DFT results

| formula | symmetry | case | theory | remark | volume per atom [Å^3/atom] | lab value |
|---|---|---|---|---|---|---|
| Sr2BiTaO6 | R-3 | - | optB88-vdW | - | 15.2 | - |
| orthorhombic PdAu | Pmmn | - | r2SCAN+SOC | - | 16.1 | - |
| tetragonal InIr2Ge | P4/mmm | - | r²SCAN | - | 15.6 | - |
| orthorhombic Mg2Ca2AsTe2Cl | Imm2 | - | HSE03 | - | 27.4 | - |
| orthorhombic Cu2SiS3 | Cmc21 | [100] axis strained uniaxially by +1% | B3LYP | - | 18.9 | - |
| monoclinic In4BAs3Sb2 | Cm | - | r²SCAN | - | 27.4 | - |
| alpha-AlTi3C2 | - | - | AM05 | - | 12.4 | - |
| monoclinic KO | C2/m | - | HSE06 | - | 19.9 | KO (Cmce): volume = 19.10 Å³/atom (diffraction) |
| rhombohedral RhLiSSe | R3m | - | WC | - | 17.6 | - |
| trigonal ordered Ge0.75Si0.25 | P3m1 | +1% biaxial strain parallel to (0001) | AM05 | - | 22.7 | - |
| orthorhombic Bi2Mg2Sr | Fmmm | - | Hartree-Fock | - | 34.0 | - |
| Ca2Cu2PAs | P-6m2 | +1.6% uniaxial strain along [1-100] | MACE-MPA-0 (machine-learned potential) | - | 19.6 | - |
| orthorhombic ordered Sn0.375Si0.125Ge0.5 | Amm2 | - | r2SCAN+rVV10+SOC | - | 26.6 | - |
| tetragonal Zr2ScZn | P4mm | - | PBEsol | - | 20.2 | - |
| trigonal ordered BeCd0.5Zn0.5Te2 | P3m1 | - | PBEsol | - | 26.4 | - |
| Ca2Mg4TeS5 | C2/m | - | r²SCAN | - | 20.8 | - |
| Ir2PtZn4 | Cmmm | - | SevenNet-l3i5 (machine-learned potential) | - | 15.7 | - |
| monoclinic AuCsO2 | C2/m | - | r²SCAN | - | 20.8 | - |
| tetragonal CuLiNaPS4 | I-4 | - | r²SCAN | - | 19.6 | - |
| rhombohedral ordered Hg0.2Cd0.8S0.2Te0.8 | R3m | +1.6% biaxial strain parallel to (0001) | r2SCAN+SOC | - | 33.8 | - |
| orthorhombic ordered Sc0.25Al0.75N | Amm2 | 8 GPa | LAK | - | 11.1 | - |
| orthorhombic NiNbHfSi3 | Amm2 | - | r²SCAN | - | 15.3 | - |
| tetragonal Zn2SnCdTe4 | I-4 | [001] axis strained uniaxially by -1.5% | HSE06 | - | 34.3 | - |
| tetragonal CoSrSi | P4/nmm | - | PBEsol | - | 21.9 | - |
| monoclinic BaPAs | P21/m | - | MACE-MPA-0 (machine-learned potential) | doubtful: it relaxed to a cell whose proportions differ from the given one's by over 8% | 28.1 | - |
| orthorhombic InGaNAs | Pmn21 | - | rev-vdW-DF2 | - | 19.5 | - |
| monoclinic Al3Pd | P21/m | - | LDA | - | 15.2 | - |
| tetragonal Bi2Ba5OSe | P4/mmm | - | r²SCAN | - | 38.2 | - |
| tetragonal ZnNiV2Ti2 | I-4m2 | - | HSEsol | - | 13.6 | - |
| trigonal AsP | P-3m1 | - | r2SCAN+D4 | - | 23.5 | - |
| monoclinic ordered SbSeBr0.5Cl0.5 | Cm | - | PET-OMat-S+D3(BJ) (machine-learned potential) | - | 28.8 | - |
| InB3P2Sb2 | C2 | - | HSE12 | - | 17.5 | - |